Calculated properties

PBEsol run on Mg2B (R-3m) finished: DOS within ~0.2 eV of E_F = 0.322 states/eV per atom, orientationally averaged unscreened plasma frequency = 6.002 eV, intraband plasma energy for polarisation parallel to the basal plane = 6.361 eV, ω_p ∥ c = 5.210 eV, bulk resistivity × MFP, directional mean = 12.46 10⁻¹⁶ Ω m², ab-plane ρ × λ = 11.26 10⁻¹⁶ Ω m²
WC run on AgAl (P42/mmc) finished: DOS within ~0.2 eV of E_F = 0.310 states/eV per atom
PET-OMat-S (machine-learned potential) run on BaPt4Al (F-43m) finished: ΔH_f = -0.44 eV atom⁻¹
HISS run on Zr4Al (I4/m) finished: bulk modulus K = 98 GPa
MACE-MPA-0 (machine-learned potential) run on Ru2Cu3 (I4/mmm) finished: ΔH_f = 0.28 eV atom⁻¹
HSE06 run on AgMn2AlO4 (I-42m) (remark: not the ground state) finished: V/N = 13.0 Å^3/atom
r²SCAN run on BaSrCdP2 (Cmc21) finished: V/N = 28.7 Å^3/atom
r2SCAN+rVV10 run on FeCN2 (R-3m) finished: V/N = 10.1 Å^3/atom [experiment: FeCN2 (P63/mmc): volume = 10.87 Å³/atom (293 K, diffraction)]